At the PET-OMat-S (machine-learned potential) level, potassium hexafluorobismuthate [P4_2/mcm] (pressure: 8 GPa) shows a volume of 15.1 Å³/atom. In the lab, KBiF6 (P-4c2) at ambient pressure shows a volume of 17.33 Å³/atom (diffraction).
According to r2SCAN+D3(BJ), SiGe3 [P-4m2] has a calculated band gap of 0.57 eV.
According to CHGNet 0.3.0 (machine-learned potential), SnCuPF [P4/mmm] has a shear modulus (Hill average) of 14.44 GPa, a Young's modulus (Hill average) of 40.57 GPa, an elastic constant C11 of 71.93 GPa, an elastic constant C12 of 57.17 GPa, an elastic constant C13 of 50.95 GPa and an elastic constant C33 of 238.2 GPa.
At the PBE level, RuMnSe4 [Cmmm] shows a magnetic moment of 0.47 μB/atom.
According to PET-OMat-S+D3(BJ) (machine-learned potential), CrSi2 [P6422] (-1.2% uniaxial strain along [0001]) has a volume of 11.4 Å³/atom. In the lab, unstrained CrSi2 (P6422) shows a volume of 12.02 Å³/atom (diffraction).
According to SevenNet-0 (machine-learned potential), silicon carbide [Pmm2] (ε_biax = +4.5% in the (100) plane) (remark: doubtful: it relaxed to a cell whose proportions differ from the given one's by over 8%) has a volume of 11.2 Å³/atom. As measured, unstrained SiC (R3m) has a volume of 10.33 Å³/atom (diffraction).
According to PBE, cobalt monosilicide [Fm-3m] has a formation energy of 0.13 eV/atom. Experimentally, CoSi (P213) has a formation enthalpy of -100 kJ/mol (298 K).
According to PBEsol, InAlGa2O6 [R3] has a calculated band gap of 2.31 eV.